Computed values

## Sr2YbNb4O8Te in P2_1/m, no. 11
DFT-PBEsol results
atomic volume: 14.9 Å3/atom

## Ca2Ga2O5 in Ima2
DFT-r2SCAN results
atomic volume: 12.1 Å3/atom

## K3BaCoHf4O12 in P3m1
r2SCAN+rVV10 results
atomic volume: 13.4 Å3/atom

## NiBi2 in Fm-3m
optB88-vdW results
atomic volume: 24.8 Å3/atom

## ZnGa2SnAs4 in I-42m
DFT-r2SCAN results
atomic volume: 24.0 Å3/atom

## CeFe4Sb12 in Im-3, no. 204
DFT-r2SCAN results
atomic volume: 22.4 Å3/atom

## In5Ga3Te20 in I-4
r2SCAN+rVV10 results
atomic volume: 33.3 Å3/atom

## 3R-TaS2 in R3m
vdW-DF-cx results
atomic volume: 19.0 Å3/atom
measured: TaS2 (Fmm2): volume 35.06 Å³/atom (diffraction)

## TiGeO4 in Pmn2_1, no. 31
DFT-r2SCAN results
atomic volume: 9.9 Å3/atom

## TaW2C2 in R-3m
DFT-r2SCAN results
atomic volume: 11.9 Å3/atom

## V2ReMn in P4/mmm, no. 123
DFT-r2SCAN results
atomic volume: 13.5 Å3/atom

## MgSnN2 in I-42d
r2SCAN+rVV10 results
atomic volume: 13.8 Å3/atom